We ran DFT-PBE on K2TaNbO6 (P4/mmm) and found that its computed direct band gap is 2.018 eV.
When K2ClBr (R-3m, no. 166) is calculated with DFT-PBEsol, the lattice parameter a is 4.522 Å, the c-axis length is 22.21 Å, the density is 2.451 g cm⁻³ and the ⟨dNN⟩ is 3.176 Å.
When Ca2ZrTiO6 (P4mm, no. 99) is calculated with DFT-PBEsol, the mean atomic volume is 13.0 Å³/atom.
We ran DFT-r2SCAN on Be3HgS2Te2 (R3m) and found that its harmonic mean of the directional hole effective masses is 0.345 m_e.
We ran vdW-DF-cx on Sc5YN6 (P4/mmm, no. 123) and found that its mean atomic volume is 11.9 Å³/atom.
When Li3FeN2 (Ibam, no. 72) (-2.4% axial strain in the [010] direction) is calculated with DFT-PBEsol, the net magnetic moment μ is 0.10 μB per atom.
When Y2O3 (P21/m, no. 11) is calculated with SevenNet-l3i5+D3(BJ) (machine-learned potential), the mean atomic volume is 13.8 Å³/atom. In experiments on Y2O3 (Ia-3), the volume is 14.90 Å³/atom (295 K, diffraction).
We ran DFT (LDA) on ZrGeSi4N8 (R3m, no. 160) and found that its density is 4.926 g cm⁻³, its ⟨dNN⟩ is 1.853 Å, its lattice parameter a is 5.667 Å, its c-axis length is 14.12 Å and its average distance from the Zr site to its 6 nearest neighbors is 2.089 Å.
We ran rev-vdW-DF2 on gamma-GaSe ((0001) plane strained biaxially by +1.2%) and found that its mean atomic volume is 25.3 Å³/atom. In the lab, unstrained GaSe (P63/mmc) shows a volume of 24.24 Å³/atom (diffraction).
When Ba4Bi3 (I-43d, no. 220) ((111) plane strained biaxially by -1.5%) is calculated with DFT-r2SCAN, the lattice parameter a is 10.62 Å, the density is 6.534 g cm⁻³, the ⟨dNN⟩ is 3.551 Å, the minimum first-shell distance around Ba is 3.550 Å, the maximum distance from Ba to its first-shell neighbors is 4.074 Å and the out-of-plane strain normal to (111) is 1.483 %. Experimentally, unstrained Ba4Bi3 (I-43d) has a = 10.55 Å (single crystal, single-crystal X-ray diffraction).
We ran DFT-HSE06 on InAl2GaP3Sb (P1) and found that its computed direct band gap is 1.466 eV.
When Ga6AlP7 (R3m, no. 160) (+3% axial strain in the [11-20] direction) is calculated with GFN1-xTB (tight binding), the mean atomic volume is 22.7 Å³/atom.
When HfNbN2 (P-6m2, no. 187) is calculated with MACE-MPA-0 (machine-learned potential), the ΔHf is -1.45 eV/atom.
We ran rigid-ion Morse (force field) on Ba2CaTi3O9 (P4/mmm, no. 123) ((001) plane strained biaxially by +1.5%) and found that its mean atomic volume is 12.5 Å³/atom.
We ran DFT (LDA) on AsSbSeTe2 (P21/m, no. 11) and found that its mean atomic volume is 27.5 Å³/atom.
When CoNi3 (Cmmm, no. 65) is calculated with MEAM (force field), the bulk modulus B0 is 204 GPa.
When tetragonal YC2 (I4/mmm, no. 139) ((100) plane strained biaxially by +2%) is calculated with MACE-MPA-0 (machine-learned potential), the mean atomic volume is 14.4 Å³/atom. Experiment gives unstrained YC2 (I4/mmm) a volume of 13.95 Å³/atom (diffraction).
When Sr2TiRuO6 (P4/mbm) (+2% biaxial strain in the (001) plane) is calculated with DFT-PBE, the net magnetic moment μ is 0.20 μB per atom.
When Ti2Pt2GeSi (R3m, no. 160) (+2% equibiaxial strain in (11-20), other strain components zero) is calculated with DFT-PBEsol (remark: doubtful), the CBM effective mass is 0.55 m_e.
When ZnO (+1.5% axial strain in the [11-20] direction) is calculated with DFT-PBE, the wavenumber of the lowest-lying optical phonon at the Brillouin zone centre (negative if imaginary) is 88.33 cm⁻¹.
When Y3GeN3O2 (Fmm2, no. 42) ((001) plane strained biaxially by +1.5%) is calculated with HSE06@PBE, the computed direct band gap is 3.769 eV.
We ran RPBE on Ag2ClI (R-3m, no. 166) and found that its ΔHf is -0.31 eV/atom.
We ran GFN1-xTB (tight binding) on TiO2 (Fd-3m, no. 227) (-1.6% axial strain in the [001] direction) and found that its computed direct band gap is 3.158 eV. In experiments on unstrained TiO2 (anatase, I41/amd), the smallest direct gap is 3.98 eV (experiment quoted from earlier work).
When AlB2As2P (P3m1, no. 156) is calculated with DFT-PBE, the DOS within ~0.4 eV of EF is 0.116 states/eV per atom.